| formula | symmetry | system | theory | remark | volume per atom [Å³ per atom] | experimental value |
|---|---|---|---|---|---|---|
| WAlO<sub>4</sub> | Cmmm, No. 65 | -1.5% uniaxial strain along [010] | HSE06 | - | 9.8 | unstrained WAlO4 (C2/m): volume 9.78 Å³/atom (diffraction) |
| wurtzite InSb | - | - | LDA | - | 34.0 | InSb (F-43m): volume 33.85 Å³/atom (diffraction) |
| Ta5W4Ni | P4/mmm | - | PBEsol | - | 16.1 | - |
| InGeP | P3m1, No. 156 | +1.5% biaxial strain in the (0001) plane | PBEsol+D3(BJ) | - | 24.4 | - |
| ordered Hg<sub>0.5</sub>Zn<sub>0.5</sub>Se | Cm, No. 8 | - | Stillinger-Weber (force field) | - | 25.3 | - |
| CrMo<sub>3</sub>C<sub>2</sub>N<sub>2</sub> | P3m1, No. 156 | - | MACE-MPA-0 (machine-learned potential) | - | 9.7 | - |
| Rb<sub>3</sub>AlF<sub>6</sub> | I4/m, No. 87 | - | HSE06 | - | 17.7 | - |
| Ti5Mo3 | P4/mmm | -2.25% uniaxial strain along [001] | r²SCAN | - | 16.2 | - |
| NbPd2 | Immm | +1.2% biaxial strain in the (001) plane | PET-OMat-S (machine-learned potential) | - | 16.2 | - |
| WZnAl<sub>2</sub> | Pmm2, No. 25 | - | r²SCAN | - | 15.0 | - |
| YAgPb | P6<sub>3</sub>/mmc, No. 194 | - | HSE06 | - | 24.8 | - |
| LiAg<sub>2</sub>Cl<sub>3</sub> | Fmmm, No. 69 | - | PBEsol | doubtful: it relaxed to a cell whose proportions differ from the given one's by over 8% | 19.4 | - |
| WZrSiGe<sub>3</sub> | C2, No. 5 | - | r²SCAN | - | 16.3 | - |
| ScNiBi<sub>2</sub> | P4/nmm, No. 129 | at 2 GPa | r²SCAN | - | 21.8 | - |
| Nb<sub>7</sub>Ru | I4/mmm, No. 139 | - | r²SCAN-L | - | 17.5 | - |
| SeF6 | Im-3m | at 6 GPa | r²SCAN+D3(BJ) | - | 12.5 | - |
| C<sub>10</sub>H<sub>4</sub>N<sub>2</sub>S<sub>2</sub> | P-1, No. 2 | +1% biaxial strain in the (010) plane | rVV10 | - | 12.5 | unstrained C10H4N2S2 (P-1): volume 12.78 Å³/atom (173 K, diffraction) |
| GaAlTe<sub>3</sub> | Cmc2<sub>1</sub>, No. 36 | - | MACE-MPA-0+D3(BJ) (machine-learned potential) | - | 28.4 | - |
| ordered YSc<sub>0.5</sub>In<sub>0.5</sub>N<sub>2</sub> | Fmmm, No. 69 | - | r²SCAN | - | 13.4 | - |
| Rh<sub>4</sub>Ni<sub>5</sub> | I4/mmm, No. 139 | - | PET-OMat-S (machine-learned potential) | - | 12.4 | - |
| B<sub>4</sub>PAsSb<sub>2</sub> | Amm2, No. 38 | at 1 GPa | B3PW91 | - | 15.1 | - |
| Ru<sub>4</sub>CuAl<sub>5</sub> | P4/mmm, No. 123 | -3% uniaxial strain along [100] | PBEsol | - | 13.1 | - |
| Sr<sub>2</sub>GeO<sub>4</sub> | Ama2, No. 40 | - | MACE-MPA-0 (machine-learned potential) | - | 16.1 | - |
| S | P2<sub>1</sub>/c, No. 14 | - | rev-vdW-DF2 | - | 24.8 | S (Fddd): volume 25.32 Å³/atom (diffraction) |